Computed values

r²SCAN gives ordered Cd0.5Hg0.5Se0.25Te0.75 (space group P3m1) (2 + 2 superlattice) (remark: doubtful: the gap is so narrow that the bands may be crossed or inverted) a computed band-gap energy of 0.09 eV. OFR2 predicts that Ti6GeSb (space group Amm2) (1 + 1 superlattice) has a computed band-gap energy of 0.00 eV. LDA predicts that A15 Mo3Ge (space group Pm-3n) has a computed band-gap energy of 0.00 eV. Experiment gives Mo3Ge (Pm-3n) a band gap of 0 eV (a metal, no gap). r²SCAN gives TaPt3 (space group P-6m2) a computed band-gap energy of 0.00 eV. vdW-DF2 predicts that Ti2Fe3As2 (space group R3m) has a computed band-gap energy of 0.79 eV. HSE06 predicts that Sn2SeS (space group Pm) (1 + 1 superlattice) has a computed band-gap energy of 0.63 eV. HSE12 predicts that an isolated sheet of PbAt2 (two layers, turned 180°, At over a deeper At) has a computed band-gap energy of 2.71 eV. HSE06 gives AuInGeSe2S2 (space group P-4) (2 + 2 superlattice) a computed band-gap energy of 1.65 eV. HSE06 gives ZnGa2Se2S2 (space group Cmm2) (1 + 1 superlattice) a computed band-gap energy of 2.30 eV. PBEsol+U predicts that CsGdSeS (space group P2/m) (1 + 1 superlattice) has a computed band-gap energy of 1.53 eV. HSE06 predicts that ordered Cd0.75Mg0.25Se0.5S0.5 (space group R3m) (4 + 4 superlattice) has a computed band-gap energy of 1.72 eV. HISS predicts that TiNi4 (space group R-3m) has a computed band-gap energy of 0.00 eV.